{"compound": "ordered TaSi0.5Ge0.5", "space_group": "Pmm2", "method": "DFT (r2SCAN)", "lattice parameter a [Å]": 3.249, "unit-cell edge length b [Å]": 4.018, "lattice constant c [Å]": 5.000}
{"compound": "CdSnAsP", "space_group": "I212121", "method": "DFT (PBEsol)", "average volume per atom [Å³/atom]": 26.5}
{"compound": "CrFeO3", "space_group": "R-3", "system": "neutral Fe-on-Cr antisite, 40-atom cell", "method": "PBEsol0", "computed max. energy gap near EF [eV]": 3.349, "computed HOMO-LUMO energy gap ΔEHL [eV]": 3.349, "total magnetization of the cell [μB]": 14, "maximum atom-resolved spin moment [μB]": 3.938, "measured": "undoped CrFeO3 (alloy, R-3c): band gap 1.67 eV (diffuse reflectance at room temperature)"}
{"compound": "NbTaLiKO6", "space_group": "R3", "method": "MACE-MPA-0+D3(BJ) (machine-learned potential)", "remark": "doubtful: the cell and its end members may not have kept one structure", "KLiTa2O6–KLiNb2O6 mixing energy (R3 endmembers as reference) [meV per atom]": 1.063}